First-principles data

r²SCAN gives tetragonal MoPt₂Co (P4/mmm) (remark: doubtful: differences from other cells or methods may come from unequal k-meshes, smearings or other settings; without LO-TO splitting) a highest Γ-point phonon frequency of 250 cm⁻¹.
HSE gives trigonal TaPd₂P₂ (P3̄m1) (remark: without LO-TO splitting) a highest Γ-point phonon frequency of 347 cm⁻¹.
MACE-MPA-0 (machine-learned potential) predicts that Sr2Ca2Mg2AsP3 (Cm) (+1.5% shear strain between [001] and [010]) (remark: without LO-TO splitting) has a highest Γ-point phonon frequency of 311 cm⁻¹.
r²SCAN gives rhombohedral SrNiAuGa (R3m) (remark: without LO-TO splitting) a highest Γ-point phonon frequency of 211 cm⁻¹.
GGA-PBEsol predicts that orthorhombic SiGe (Imm2) (remark: without LO-TO splitting) has a highest Γ-point phonon frequency of 460 cm⁻¹. When Si0.5Ge0.5 (diamond-type random alloy, Fd-3m) is measured, the highest zone-centre phonon is 490 cm⁻¹ (film, 300 K, Raman scattering).
PET-OMat-S (machine-learned potential) predicts that Sn4AsSbBr2 (P2/m) (remark: without LO-TO splitting) has a highest Γ-point phonon frequency of 137 cm⁻¹.
GGA-PBEsol predicts that hexagonal hafnium disilicide (P6₂22) (remark: without LO-TO splitting) has a highest Γ-point phonon frequency of 354 cm⁻¹.
PET-OMAD-S (machine-learned potential) predicts that rhombohedral InGa₆Sb₇ (R3m) (remark: without LO-TO splitting) has a highest Γ-point phonon frequency of 215 cm⁻¹.
HSEsol predicts that YPt3P (P4mm) (-3% biaxial strain in the (001) plane, other dimensions held) (remark: without LO-TO splitting) has a highest Γ-point phonon frequency of 508 cm⁻¹.
r2SCAN+D3(BJ) predicts that trigonal Hf₂ZrSSe₅ (P3m1) (at the lattice parameters of Hf₂TiSSe₅) (remark: without LO-TO splitting) has a highest Γ-point phonon frequency of 318 cm⁻¹.
HISS+SOC gives ReO3-type tungsten trioxide (+6.75% [001]/[110] shear strain) (remark: without LO-TO splitting) a highest Γ-point phonon frequency of 646 cm⁻¹.
HSE gives trigonal MgHg₂Zn₃Te₆ (P3m1) (uniaxial [0001] strain of -3.6%) (remark: without LO-TO splitting) a highest Γ-point phonon frequency of 281 cm⁻¹.
r²SCAN predicts that monoclinic Sr₂AuBiO₆ (C2/m) (under biaxial strain of -0.8% in the (010) plane) (remark: without LO-TO splitting) has a highest Γ-point phonon frequency of 682 cm⁻¹.
r²SCAN predicts that monoclinic aluminum antimonate (P2/c) (at the lattice parameters of AlVO₄) (remark: without LO-TO splitting) has a highest Γ-point phonon frequency of 920 cm⁻¹.
GGA-PBEsol gives ZrRu2Sn (Fm-3m) (+0.5% biaxial strain in the (001) plane) (remark: without LO-TO splitting) a highest Γ-point phonon frequency of 213 cm⁻¹.
DFT-LDA gives cubic Rb₂SeCl₆ (Fm3̄m) (remark: without LO-TO splitting) a highest Γ-point phonon frequency of 294 cm⁻¹.
r²SCAN predicts that TlGa3Al2As6 (P3m1) (remark: without LO-TO splitting) has a highest Γ-point phonon frequency of 375 cm⁻¹.
HSE gives tetragonal LuMnNO (P4/mmm) (remark: not the ground state; without LO-TO splitting) a highest Γ-point phonon frequency of 509 cm⁻¹.
PET-MAD-S 1.6 (machine-learned potential) predicts that VMoP2 (Pmc21) (remark: without LO-TO splitting) has a highest Γ-point phonon frequency of 408 cm⁻¹.
GGA-PBEsol predicts that In2AlAs3 (Imm2) (remark: without LO-TO splitting) has a highest Γ-point phonon frequency of 338 cm⁻¹.
r²SCAN predicts that Rb2NbO3F (I4mm) (remark: without LO-TO splitting) has a highest Γ-point phonon frequency of 794 cm⁻¹.
GGA-PBEsol predicts that BaAgGa (P4/nmm) (remark: without LO-TO splitting) has a highest Γ-point phonon frequency of 150 cm⁻¹.
r²SCAN predicts that trigonal AlB₂P₂Sb (P3m1) (at the lattice parameters of GaB₂P₂Sb) (remark: without LO-TO splitting) has a highest Γ-point phonon frequency of 712 cm⁻¹.
GGA-PBEsol predicts that Ca2MgN2 (C2/m) (-1% biaxial strain in the (001) plane) (remark: without LO-TO splitting) has a highest Γ-point phonon frequency of 558 cm⁻¹.
HSE06+D3(BJ) predicts that rhombohedral InGa₃Te₂Se₂ (R3m) (+1% (0001) biaxial strain, out-of-plane dimension fixed) (remark: without LO-TO splitting) has a highest Γ-point phonon frequency of 296 cm⁻¹.
PET-MAD-S 1.6 (machine-learned potential) gives tetragonal In₂Ga₃AlP₆ (P4̄m2) (remark: without LO-TO splitting) a highest Γ-point phonon frequency of 447 cm⁻¹.
PET-OMat-S (machine-learned potential) gives Sc2Ag3 (I4/mmm) (at 2.5 GPa) (remark: without LO-TO splitting) a highest Γ-point phonon frequency of 218 cm⁻¹.
HSEsol predicts that rhombohedral K₂LiP (R3m) (remark: without LO-TO splitting) has a highest Γ-point phonon frequency of 302 cm⁻¹.
GGA-PBEsol predicts that orthorhombic Ag₂GeSe₂Te (Cmc2₁) (remark: without LO-TO splitting) has a highest Γ-point phonon frequency of 275 cm⁻¹.
MACE-MPA-0 (machine-learned potential) predicts that tetragonal Ca₈AgPd₃ (P422) (remark: without LO-TO splitting) has a highest Γ-point phonon frequency of 183 cm⁻¹.
GGA-PBEsol gives cubic Nb₃Rh (Pm3̄n) (+1.5% (001) biaxial strain, out-of-plane dimension fixed) (remark: without LO-TO splitting) a highest Γ-point phonon frequency of 281 cm⁻¹.
HSE predicts that tetragonal TiZn (P4/nmm) (at the lattice parameters of TiAg) (remark: without LO-TO splitting) has a highest Γ-point phonon frequency of 204 cm⁻¹.